First-principles data

r2SCAN+rVV10 run on BaSrPH (P2₁/c) finished: volume = 26 Å3/atom
r2SCAN meta-GGA run on ZrV₂O₇ (C2/c) finished: volume = 20 Å3/atom
r2SCAN meta-GGA run on LiFe₂Ru₆Al₃ (Immm) finished: volume = 13 Å3/atom
r2SCAN+rVV10 run on tetragonal perovskite BaTiO₃ finished: volume = 13 Å3/atom [experimental value: volume 12.86 Å³/atom (diffraction)]
r2SCAN meta-GGA run on Ni₃P₂ (C2/m) finished: volume = 12 Å3/atom
r2SCAN meta-GGA run on pyrochlore Lu₂Ti₂O₇ (Fd3̄m) finished: volume = 11 Å3/atom
r2SCAN+rVV10 run on NF₃ (Pa3̄) finished: volume = 14 Å3/atom
r2SCAN+U run on brownmillerite-type La₂Co₂O₅ finished: volume = 14 Å3/atom